{"formula": "Mo-Pd compound MoPd3", "sg": "P63/mmc", "xc": "PET-OMAD-S (machine-learned potential)", "E_f [eV atom⁻¹]": -0.02}
{"formula": "Ir-Ga compound IrGa2", "sg": "Fm-3m", "xc": "optB88-vdW", "E_f [eV atom⁻¹]": -0.29}
{"formula": "cobalt rhodium arsenide CoRhAs2", "sg": "Pmn21", "xc": "DFT (PBEsol)", "E_f [eV atom⁻¹]": -0.40}
{"formula": "BaRhCoSb2", "sg": "I-4m2", "xc": "r2SCAN meta-GGA", "E_f [eV atom⁻¹]": -0.58}
{"formula": "Nb-Al compound NbAl", "sg": "Cmmm", "xc": "rSCAN", "remark": "doubtful: it includes the strain energy of another functional's geometry", "E_f [eV atom⁻¹]": -0.36}
{"formula": "In6P3As2Sb", "sg": "Pmm2", "xc": "r2SCAN+D3(BJ)", "E_f [eV atom⁻¹]": -0.31}
{"formula": "AlScSrTeSe3", "sg": "Aem2", "xc": "DFT (PBEsol)", "E_f [eV atom⁻¹]": -1.34}
{"formula": "Ti-Zr compound Ti3Zr", "sg": "P-6m2", "xc": "RPA@r2SCAN", "remark": "doubtful: it includes the strain energy of another functional's geometry", "E_f [eV atom⁻¹]": 0.06}
{"formula": "Co-Fe-Al compound Co2FeAl", "sg": "P4/mmm", "xc": "TM", "E_f [eV atom⁻¹]": -0.36, "observed": "Co2FeAl (alloy, Pm-3m): formation enthalpy = -90 kJ/mol, or -0.2332 eV/atom (298 K, high-temperature direct synthesis calorimetry)"}
{"formula": "Ir-Cu-Ni-Al compound Ir2CuNiAl4", "sg": "C222", "xc": "PET-OMat-S (machine-learned potential)", "E_f [eV atom⁻¹]": -0.70}
{"formula": "Sc2SbSe", "sg": "P4/mmm", "xc": "r2SCAN meta-GGA", "E_f [eV atom⁻¹]": -1.45}
{"formula": "WMoGe4", "sg": "Cmmm", "xc": "OFR2", "E_f [eV atom⁻¹]": -0.02}
{"formula": "HfSi2GeSe8", "sg": "Cmm2", "xc": "DFT-LDA", "E_f [eV atom⁻¹]": -0.31}
{"formula": "cesium lanthanum sulfide CsLaS2", "sg": "P63/mmc", "xc": "r2SCAN meta-GGA", "E_f [eV atom⁻¹]": -2.20}
{"formula": "Y2TeSe3", "sg": "P-4m2", "xc": "DFT (PBEsol)", "E_f [eV atom⁻¹]": -1.52}
{"formula": "Hg6SeTe5", "sg": "P3m1", "xc": "PET-OMat-S (machine-learned potential)", "E_f [eV atom⁻¹]": -0.16}
{"formula": "Ca4AlAs", "sg": "P4/mmm", "xc": "HSE06 hybrid DFT", "remark": "doubtful: it includes the strain energy of another functional's geometry", "E_f [eV atom⁻¹]": -0.57}
{"formula": "WNb5C3N3", "sg": "P3m1", "xc": "DFT (PBEsol)", "E_f [eV atom⁻¹]": -0.84}
{"formula": "HgAu2SiTe4", "sg": "I-42m", "xc": "AM05", "remark": "doubtful: it includes the strain energy of another functional's geometry", "E_f [eV atom⁻¹]": -0.05}
{"formula": "Au-Cu compound Au5Cu", "sg": "Pmmm", "xc": "HSE06 hybrid DFT", "E_f [eV atom⁻¹]": -0.03}
{"formula": "Sn2GePb5", "sg": "P3m1", "xc": "r2SCAN meta-GGA", "E_f [eV atom⁻¹]": 0.21}
{"formula": "potassium sodium tin oxide K2Na2SnO4", "sg": "C2/m", "xc": "r2SCAN meta-GGA", "E_f [eV atom⁻¹]": -1.61}
{"formula": "Y-Hf-Ni-Ga compound YHfNi4Ga2", "sg": "P-6m2", "xc": "SevenNet-l3i5 (machine-learned potential)", "E_f [eV atom⁻¹]": -0.58}
{"formula": "niobium tungsten boride Nb3WB4", "sg": "Cm", "xc": "DFT (PBEsol)", "E_f [eV atom⁻¹]": -0.77}